Calculations on HfCu2Ga2 [No. 139] with r²SCAN yield an unscreened free-carrier plasma energy ħω_p of 5.89 eV, a minimum unscreened plasma energy over polarizations of 5.49 eV, an energy of the lowest plasmon mode of 15.21 eV, an opaque-surface solar absorptance α_sol of 41 %, a visible light transmission (VLT) through a 10 nm film of 32 % and a spectral extent of optical hyperbolicity of 0.00 eV.
Calculations on EuAu5Ga [No. 119] with r²SCAN yield a Ga NQCC (absolute value) of 15.8 MHz and a highest zero-field quadrupole resonance frequency of the Ga nuclei of 7.92 MHz.
Calculations on Y5GeS5 [No. 12] with r²SCAN yield a volume of 24 Å³/atom.
With r2SCAN+rVV10, we obtain for Ca5Sb3 [No. 193] a volume of 30 Å³/atom. In experiments on Ca5Sb3 (P63/mcm), the volume is 31.02 Å³/atom (diffraction).